First-principles data

HSE predicts that the FSeTl3(100) surface (P2_1/m, #11) (15.2 Å thick film) has a calculated minimum direct band gap of 1.742 eV. WC predicts that the PbS2Sn(100) surface (Pmmn, #59) (4.1 Å thick film) has a calculated minimum direct band gap of 1.669 eV. HISS predicts that the As2AuIn(010) surface (C2/m, #12) (3.7 Å thick film) has a calculated minimum direct band gap of 0.804 eV. HSE gives the (010) surface of Cu2SnS3 (dicopper tin trisulfide) (Imm2, #44) (11.4 Å thick film) a calculated minimum direct band gap of 0.848 eV. HSE gives CsFI (I4/mmm, #139) a calculated minimum direct band gap of 3.139 eV. HSE predicts that Sr4BiBr5 (C2/m) has a calculated minimum direct band gap of 1.925 eV. PBEsol+D3(BJ) predicts that a two-dimensional structure of S4SnTe (Pmn2_1, #31) (2-layer slab) has a calculated minimum direct band gap of 1.089 eV. sX-LDA gives the AgCl6Cs2Ir(110) surface (Fm-3m, #225) (14.2 Å thick film) a calculated minimum direct band gap of 1.737 eV. LDA gives the KO2Y(11-20) surface (P6_3/mmc, #194) (3.4 Å thick film) a calculated minimum direct band gap of 2.546 eV. r²SCAN gives In2HfCl2Br4 (C2/m) a calculated minimum direct band gap of 3.143 eV. HSE predicts that the Al3As2InN2(11-20) surface (P3m1, #156) (9.1 Å thick film) has a calculated minimum direct band gap of 0.848 eV. WC predicts that the α-lithium magnesium nitride(110) surface (F-43m, #216) (8.8 Å thick film) has a calculated minimum direct band gap of 1.450 eV. When bulk LiMgN (alloy, Fm-3m) is measured, the band gap is 3.3 eV.